## InGa3Al2N6 (Cm, monoclinic)
MACE-MPA-0 (machine-learned potential) results
lowest optical phonon frequency at Γ (imaginary shown as negative): 107.8 cm^-1

## ScGe2SbTe5 (P3m1), +1% biaxial strain in the (0001) plane
GLLB-SC results
computed minimum direct band gap: 0.703 eV

## L12 PdAu3 (Pm-3m, cubic)
SevenNet-l3i5 (machine-learned potential) results
longitudinal acoustic velocity (polycrystalline average): 3.375 km/s
polycrystalline transverse sound velocity: 1.288 km/s
Debye temperature (elastic): 167.8 K

## Al2PAs (P3m1, trigonal), +2.4% (0001) biaxial strain
GGA-PBE results
remark: without LO-TO splitting
highest phonon wavenumber at q = 0 (without LO–TO splitting): 396 cm^-1

## shandite Ni3Sn2S2, +1% (11-20) biaxial strain
vdW-DF2 results
mean density of states in a window of roughly ±0.2 eV centred on E_F: 0.454 states/eV per atom
elastic strain energy: 0.768 meV atom⁻¹
direction-averaged in-plane stress σ_ip (positive for tension): 0.624 GPa

## Li2VTe2 (P-4m2, tetragonal)
GGA-PBE results
average volume per atom: 27 Å³/atom

## TaNbB2 (Amm2, orthorhombic), +1% [100] uniaxial strain
GGA-PBE results
average volume per atom: 12 Å³/atom

## WMoO4, free-standing 2D crystal
HSE06@PBE results
electron affinity χ: 4.9 eV

## HgCdSeTe (R3m, rhombohedral)
PBE+D3(BJ) results
formation energy from the elements: -0.3 eV per atom

## Ga3P2Sb (I-4m2, tetragonal)
GGA-PBEsol results
single-crystal elastic constant C33: 111.7 GPa
single-crystal elastic constant C44: 51.14 GPa
Voigt-Reuss-Hill Poisson ratio ν_VRH: 0.250
Vickers hardness H_V from an empirical formula: 6.433 GPa
longitudinal acoustic velocity (polycrystalline average): 5.163 km/s
polycrystalline transverse sound velocity: 2.981 km/s

## γ-Ge3N4 (Fd-3m)
GGA-PBE results
average volume per atom: 10 Å³/atom

## K4PbTe3 (I4/mcm, tetragonal)
DFT-LDA results
conduction-band effective mass: 0.11 m_0

## Sb2Ga3N3As2 (R3m)
rev-vdW-DF2 results
mean density of states in a window of roughly ±0.2 eV centred on E_F: 0.199 states/eV per atom

## GeSiO4 (C2, monoclinic), -0.75% [100] uniaxial strain
GGA-PBE results
unit-cell edge length a: 8.974 angstrom
b: 5.052 angstrom
c: 9.071 angstrom
mass density: 2.871 g/cm3
average nearest-neighbor distance: 1.677 angstrom
min. Si–1NN distance: 1.644 angstrom

## CuAu-ordered InGaP2 (P-4m2, tetragonal)
GGA-PBEsol results
single-crystal elastic constant C33: 113.3 GPa
single-crystal elastic constant C44: 52.22 GPa
Voigt-Reuss-Hill Poisson ratio ν_VRH: 0.270
Vickers hardness H_V from an empirical formula: 6.107 GPa
longitudinal acoustic velocity (polycrystalline average): 5.330 km/s
polycrystalline transverse sound velocity: 2.991 km/s

## MgNi4S6 (R-3, rhombohedral), -1% [0001] uniaxial strain
r2SCAN meta-GGA results
mean density of states in a window of roughly ±0.4 eV centred on E_F: 0.578 states/eV per atom
elastic strain energy: 0.655 meV atom⁻¹
stress along the uniaxial loading direction (positive for tension): -1.296 GPa

## AlCu (Cmmm, orthorhombic)
GGA-PBEsol results
mass density: 5.589 g/cm3
average nearest-neighbor distance: 2.499 angstrom
unit-cell edge length a: 2.800 angstrom
b: 4.641 angstrom
c: 4.140 angstrom
⟨d⟩ from the Al site to its 14 NNs: 2.777 angstrom
experiment: AlCu (η, C2/m): density 5.31 g/cm³

## matlockite-type BaFCl (P4/nmm)
GGA-PBEsol results
average volume per atom: 22 Å³/atom
experiment: volume 23.56 Å³/atom (diffraction)

## VNb2TaO8 (P2/m, monoclinic), -1% [100] uniaxial strain
GGA-PBE results
unit-cell edge length a: 4.794 angstrom
b: 3.004 angstrom
c: 9.738 angstrom
mass density: 6.460 g/cm3
average nearest-neighbor distance: 1.974 angstrom
min. V–1NN distance: 2.011 angstrom

## HfTiAs2Br2, free-standing 2D crystal, strained +1% along both in-plane axes
GGA-PBE results
remark: doubtful
ionization potential (IP): 5.2 eV

## montroydite (HgO) (Pnma, orthorhombic)
MACE-MPA-0+D3(BJ) (machine-learned potential) results
average volume per atom: 17 Å³/atom
experiment: volume 16.07 Å³/atom (diffraction)

## AgZn3SbO6 (R-3c, rhombohedral)
GGA-PBEsol results
computed VBM–CBM gap: 0.4 eV

## PbTi2SnO6 (P4/mmm, tetragonal)
SevenNet-0 (machine-learned potential) results
remark: without LO-TO splitting
highest phonon wavenumber at q = 0 (without LO–TO splitting): 663 cm^-1

## SnSi3 (P-4m2)
GW (G0W0 from PBEsol) results
computed VBM–CBM gap: 0.6 eV

## GeSi3 (P-4m2), -3% biaxial strain in the (100) plane
Tersoff (force field) results
remark: without LO-TO splitting
highest phonon wavenumber at q = 0 (without LO–TO splitting): 559 cm^-1
experiment: Si0.75Ge0.25 (diamond-type random alloy, Fd-3m): highest zone-centre phonon 502 cm⁻¹ (film, 300 K, Raman scattering)

## Zr2W2C3 (R3m, rhombohedral), -0.5% (0001) biaxial strain
GGA-PBEsol results
average volume per atom: 12 Å³/atom

## zinc-blende ZrC (F-43m)
GGA-PBEsol results
total energy with respect to the NaCl-type structure: 713.5 meV atom⁻¹

## Cu3Au-type PtCu3
LAK results
mean density of states in a window of roughly ±0.2 eV centred on E_F: 0.380 states/eV per atom

## LuNbO4 (P-4m2, tetragonal)
r2SCAN meta-GGA results
harmonic mean of the directional hole effective masses: 1.530 m_0

## CdZn2Se2Te (Imm2, orthorhombic)
GGA-PBEsol results
mass density: 6.906 g/cm3
average nearest-neighbor distance: 2.671 angstrom
unit-cell edge length a: 3.839 angstrom
b: 5.565 angstrom
c: 11.90 angstrom
⟨d⟩ from the Zn site to its 6 NNs: 2.741 angstrom

## HfFe2C (Fm-3m, cubic)
MACE-MPA-0 (machine-learned potential) results
remark: without LO-TO splitting
highest phonon wavenumber at q = 0 (without LO–TO splitting): 196 cm^-1

## HfTaC2 (R3m, rhombohedral)
rVV10 results
computed VBM–CBM gap: 0.0 eV